1. TaPt2 [Immm]: HSE06 (remark: without LO-TO splitting) highest zone-center phonon 175 cm-1
2. WRe$_{2}$S$_{2}$Se$_{4}$ [Cm]: r²SCAN+D3(BJ) (remark: without LO-TO splitting) highest zone-center phonon 420 cm-1
3. Rb$_{2}$AgAuS$_{2}$ [P$\bar{6}$m2]: PET-MAD-S 1.6+D3(BJ) (machine-learned potential) (remark: without LO-TO splitting) highest zone-center phonon 222 cm-1
4. In4Al2AsPSb4 [C2], at 1 GPa: GGA-PBEsol (remark: without LO-TO splitting) highest zone-center phonon 348 cm-1
5. CaNiRuSi$_{2}$ [I$\bar{4}$m2]: HSE06 (remark: without LO-TO splitting) highest zone-center phonon 407 cm-1
6. AgCuCdSiSe$_{4}$ [I$\bar{4}$], +1.2% uniaxial strain along [110]: SevenNet-0 (machine-learned potential) (remark: without LO-TO splitting) highest zone-center phonon 363 cm-1
7. Zn$_{5}$S$_{2}$Se$_{3}$ [Imm2], +2.4% uniaxial strain along [010], other dimensions held: r²SCAN (remark: without LO-TO splitting) highest zone-center phonon 312 cm-1
8. Zn$_{6}$S$_{4}$SeTe [P3m1]: Stillinger-Weber (force field) (remark: without LO-TO splitting) highest zone-center phonon 453 cm-1
9. Pb2AlNbO6 [Fm-3m], +2.4% shear strain between [001] and [110]: r²SCAN (remark: without LO-TO splitting) highest zone-center phonon 814 cm-1
10. BaSrSn$_{2}$N$_{4}$ [I$\bar{4}$]: GGA-PBEsol (remark: without LO-TO splitting) highest zone-center phonon 654 cm-1
11. Ga$_{2}$Al$_{2}$BSb$_{5}$ [R3m]: r²SCAN (remark: without LO-TO splitting) highest zone-center phonon 553 cm-1
12. LaCuSi [P6$_{3}$/mmc]: GGA-PBEsol (remark: without LO-TO splitting) highest zone-center phonon 294 cm-1
13. delafossite LaCuO$_{2}$, +3% uniaxial strain along [11-20]: r²SCAN (remark: without LO-TO splitting) highest zone-center phonon 650 cm-1 [experimental value: unstrained LaCuO2 (3-layer polytype, R-3m): highest zone-centre phonon = 652 cm⁻¹ (powder, Raman)]
14. PdGa$_{3}$ [Cmcm]: PET-OMat-S (machine-learned potential) (remark: without LO-TO splitting) highest zone-center phonon 257 cm-1
15. SrLaPd$_{2}$Sb$_{2}$ [P$\bar{3}$m1]: HSE06 (remark: without LO-TO splitting) highest zone-center phonon 193 cm-1
16. Na2CsNbO4 [I-42m]: HISS (remark: without LO-TO splitting) highest zone-center phonon 854 cm-1
17. Rh$_{3}$ZnGa$_{2}$ [P4/mmm]: GGA-PBEsol (remark: without LO-TO splitting) highest zone-center phonon 251 cm-1
18. ilmenite nickel titanate [R$\bar{3}$], +3% uniaxial strain along [1-100]: GGA-PBEsol (remark: not the ground state; without LO-TO splitting) highest zone-center phonon 651 cm-1 [experimental value: unstrained NiTiO3 (R-3): highest zone-centre phonon = 705 cm⁻¹ (powder, Raman spectroscopy)]
19. Rh$_{5}$Zn [P4/mmm]: r²SCAN (remark: without LO-TO splitting) highest zone-center phonon 238 cm-1
20. CoNi$_{2}$In$_{2}$ [P3m1]: PET-OMat-S (machine-learned potential) (remark: without LO-TO splitting) highest zone-center phonon 226 cm-1
21. VCu [P4/mmm]: PET-OMat-S (machine-learned potential) (remark: without LO-TO splitting) highest zone-center phonon 264 cm-1
22. NiAuIn [F$\bar{4}$3m]: GGA-PBEsol (remark: without LO-TO splitting) highest zone-center phonon 206 cm-1
23. Ta$_{3}$Cr [P4/mmm], +2% biaxial strain in the (100) plane, other dimensions held: GGA-PBEsol (remark: without LO-TO splitting) highest zone-center phonon 240 cm-1
24. V$_{4}$Ni [C2/m], on the lattice of V4Rh: GGA-PBEsol (remark: without LO-TO splitting) highest zone-center phonon 260 cm-1
25. NiAs-type AlAs [P63/mmc]: LDA (remark: without LO-TO splitting) highest zone-center phonon 397 cm-1 [experimental value: AlAs (zinc blende, F-43m): highest zone-centre phonon = 363 cm⁻¹ (Raman)]
26. Y2Rh [Fm-3m]: vdW-DF-C09 (remark: without LO-TO splitting) highest zone-center phonon 177 cm-1
27. hcp silver, -2% biaxial strain in the (11-20) plane: EAM (force field) (remark: without LO-TO splitting) highest zone-center phonon 188 cm-1
28. TiFeNiAl [F$\bar{4}$3m], +4.5% biaxial strain in the (001) plane: r²SCAN (remark: without LO-TO splitting) highest zone-center phonon 360 cm-1
29. magnesium gallium lead nitride (MgGa2PbN4) [I-42m]: PET-OMAD-S+D3(BJ) (machine-learned potential) (remark: without LO-TO splitting) highest zone-center phonon 611 cm-1
30. Mg2As2S4BrCl [Cm]: HSE06 (remark: without LO-TO splitting) highest zone-center phonon 402 cm-1
31. Nb2VMo [P4/mmm]: GGA-PBEsol (remark: without LO-TO splitting) highest zone-center phonon 266 cm-1
32. In$_{5}$GaP$_{4}$Sb$_{2}$ [C222], +1% uniaxial strain along [010], other dimensions held: HSE06 (remark: without LO-TO splitting) highest zone-center phonon 328 cm-1